Simulation summary

Compound & Symmetry & Case & experimental value & Theory & Remark & ΔH$_f$ [eV atom⁻¹] \\
\hline
monoclinic Pt$_3$NiSi$_4$ & Pm & - & - & PET-OMat-S (machine-learned potential) & - & -0.61 \\
rhombohedral LaFeO$_3$ & R-3c & input structure in space group R3c & LaFeO3 (Pnma): formation enthalpy -1351 kJ/mol, or -2.801 eV/atom (compiled experimental thermochemistry) & PBE+rVV10L & doubtful: it includes the strain energy of another functional's geometry & -2.48 \\
monoclinic In$_3$Al$_2$GaN$_3$As$_3$ & Cm & - & - & PBEsol & - & -0.22 \\
Zr3Ge3N8 & R-3m & - & - & PBEsol & doubtful: it includes the strain energy of another functional's geometry & -0.69 \\
orthorhombic Zr$_2$S$_3$Se & Imm2 & - & - & optB88-vdW & doubtful: it includes the strain energy of another functional's geometry & -1.67 \\
rhombohedral Ti$_2$CH & R-3m & - & - & r²SCAN & doubtful: it includes the strain energy of another functional's geometry & -0.78 \\
TiSi3O8 & C222 & - & - & PBE & - & -2.65 \\
hexagonal Zn$_3$InPAs$_2$ & P-6m2 & - & - & r²SCAN & - & -0.13 \\